Calculated properties

According to r2SCAN meta-GGA, monoclinic CuZn$_{5}$Ga (space group C2/c) has a reflectance at a wavelength of 450 nm of 78 %, a reflectance at a wavelength of 550 nm of 75 %, a reflectance at a wavelength of 633 nm of 74 % and a reflectance at a wavelength of 650 nm of 73 %.
At the r2SCAN meta-GGA level, tetragonal Sc$_{3}$Ag$_{2}$In (space group P4/mmm) shows an unscreened Drude plasma energy of 4.07 eV, a smallest principal value of unscreened ħω_p of 3.55 eV, a lowest plasmon excitation energy of 11.81 eV, a −ε$_{1}$/ε$_{2}$ at 633 nm of 0.12, a solar absorptivity of the opaque material of 47 % and a daylight transmission at 10 nm thickness of 36 %.
At the r2SCAN meta-GGA level, SrNiZn3 (space group Cmcm) shows an ε$_{1}$ at 633 nm of -4.8 and an imaginary permittivity ε″ at 633 nm of 17.
According to r2SCAN meta-GGA, hexagonal Pt$_{2}$As (space group P6$_{3}$/mmc) has an ω$_{p}$ of 5.11 eV, an RMS Fermi velocity of 7.41 ×10⁵ m/s, a ρ·λ of 14.8 ×10⁻¹⁶ Ω m², a ħω_p,min of 5.09 eV, a ħω_p (max) of 5.11 eV and a resistivity × MFP along the best axis of 14.3 ×10⁻¹⁶ Ω m².
At the r2SCAN meta-GGA level, tetragonal Hf$_{2}$Ru$_{3}$Sn (space group P4/mmm) shows a reflectance at a wavelength of 450 nm of 50 %, a reflectance at a wavelength of 550 nm of 46 %, a reflectance at a wavelength of 633 nm of 48 % and a reflectance at a wavelength of 650 nm of 49 %.
According to HSE06 hybrid DFT, Tl2Cr3Se6 (space group C2/m) has a theoretical bandgap of 0.00 eV.
At the r2SCAN+rVV10 level, beta-gallium telluride shows a band gap pressure coefficient of -230 meV/GPa, a theoretical bandgap volume deformation potential α$_{V}$ of 5.24 eV, a theoretical hydrostatic deformation potential of the lowest direct gap (dE/d ln V) of 0.55 eV and a B of 22.8 GPa. In the lab, GaTe (C2/m) shows a bulk modulus of 36.1 GPa (high-pressure diffraction).
At the r2SCAN meta-GGA level, Y7Ir2Se2 (space group Imm2) shows an imaginary part of the interband dielectric function at 3 eV of 9.9 and an imaginary part of the interband dielectric function at 5 eV of 8.0.
At the HSE06 hybrid DFT level, monoclinic GdAu$_{2}$O$_{4}$ (space group C2/c) shows a theoretical bandgap of 1.88 eV.
At the r2SCAN+U+rVV10 level, cubic C$_{3}$H$_{3}$MnNaO$_{6}$ (space group P2$_{1}$3) shows a zz component of the C electric-field-gradient tensor in its principal axis system of 4.01 ×10²¹ V/m² and a C-site field-gradient asymmetry parameter of 0.41.
According to r2SCAN meta-GGA, langasite-type Ba$_{3}$Zn$_{3}$(TeO$_{6}$)(PO$_{4}$)$_{2}$ has an energy above the convex hull of 0.0 meV atom⁻¹, an atomization energy per atom of 5.01 eV atom⁻¹, a mass density of 5.14 g cm⁻³ and an energy of formation including the spin-orbit interaction of -2.425 eV atom⁻¹.
According to r2SCAN+rVV10, rhombohedral Tl$_{3}$TaSe$_{3}$S (space group R3m) has a density-of-states mass of conduction electrons of 2.8 m_e, a 300 K effective density of conduction-band states N$_{C}$ of 1.2e+20 per cm³, an E$_{CB2}$ − E$_{CB1}$ of 0.04 eV, an effective mass of a hole (m*$_{h}$) of 0.75 m_e, an effective hole mass for density of states calculations of 2.0 m_e and a 300 K effective density of valence-band states N$_{V}$ of 6.9e+19 per cm³.
According to r2SCAN meta-GGA, VNaP2S6 (space group Fdd2) has an onset of opposite-spin states below the top of the valence band of 0.81 eV and an energy separation between the spin-up and spin-down conduction band minima of 0.99 eV.
According to r2SCAN meta-GGA, orthorhombic Hf$_{3}$S (space group Cmcm) has a mean Bader charge on hafnium atoms of 0.56 e and a mean Bader charge on sulfur atoms of -1.68 e.
According to r2SCAN meta-GGA, tetragonal SmOCl (samarium oxychloride) (space group P4/nmm) has an elastic stiffness constant C$_{11}$ of 164 GPa, an elastic stiffness constant C$_{12}$ of 55.0 GPa, an elastic stiffness constant C$_{13}$ of 63.4 GPa, an elastic stiffness constant C$_{33}$ of 98.9 GPa, an elastic stiffness constant C$_{44}$ of 34.9 GPa and an elastic stiffness constant C$_{66}$ of 65.8 GPa.
At the r2SCAN+rVV10 shifted to the HSE06 gap level, monoclinic C$_{10}$H$_{22}$Cl$_{4}$N$_{2}$Pd (space group P2$_{1}$/c) shows a threshold energy for direct absorption of 1 per micrometer of 3.63 eV, a theoretical onset–gap separation (E$_{onset}$ − E$_{gap}$) of 0.05 eV, a threshold energy for direct absorption of 10 per micrometer of 3.70 eV, a direct absorption coefficient at 589 nm of 0.00 per μm and a η$_{max}$ of an ideal 0.5 μm thick solar cell (direct transitions only) of 0.8 %.
At the r2SCAN+rVV10 level, monoclinic MnTa$_{2}$S$_{6}$ (space group C2/m) shows a modulus of rigidity (G) of 29.8 GPa, an E of 73.7 GPa, a Poisson's ratio (μ) of 0.23, a mass density of 5.76 g cm⁻³, a B of 32.4 GPa and a universal elastic anisotropy index of 5.1.
At the r2SCAN meta-GGA level, orthorhombic La$_{6}$IrPd$_{5}$ (space group Immm) shows a mean Bader charge on lanthanum atoms of 1.39 e, a mean Bader charge on iridium atoms of -1.85 e and a mean Bader charge on palladium atoms of -1.30 e.
According to r2SCAN meta-GGA, tetragonal Ti$_{4}$WCo$_{3}$ (space group P4/mmm) has a resistivity × MFP, worst axis of 20.2 ×10⁻¹⁶ Ω m² and a spin polarization of the current of 29 %.
At the r2SCAN meta-GGA level, hexagonal Sc$_{2}$C (discandium carbide) (space group P6$_{3}$/mmc) shows a L* of 70, a CIELAB red-green coordinate a* of -3, a CIELAB b* (+ yellow, − blue) of 1 and a C* of 3.
According to r2SCAN+rVV10, monoclinic KTlSiTe$_{2}$Se (space group C2/m) has a number of 3p electrons per potassium atom in filled states of 6.0, a K 3p-band center vs. VBM (occupied states) of -13.86 eV, a number of 6s electrons per thallium atom in filled states of 1.9, a Tl 6s-band center vs. VBM (occupied states) of -4.60 eV, a number of 6p electrons per thallium atom in filled states of 1.1 and a number of 3p electrons per silicon atom in filled states of 2.4.
According to HSE06 hybrid DFT, Pd6Au2Zn (space group C2/m) has a theoretical bandgap of 0.00 eV.
According to HSE06 hybrid DFT, half-Heusler TiRhSb (space group F$\bar{4}$3m) has a theoretical direct gap E$_{g}$^dir of 2.39 eV, a theoretical SOC-corrected band gap of 1.43 eV and a theoretical smallest same-k valence-to-conduction gap with SOC of 2.36 eV.
According to r2SCAN+U, CeMoBO6 (space group P21/c) has a mass density of 4.98 g cm⁻³.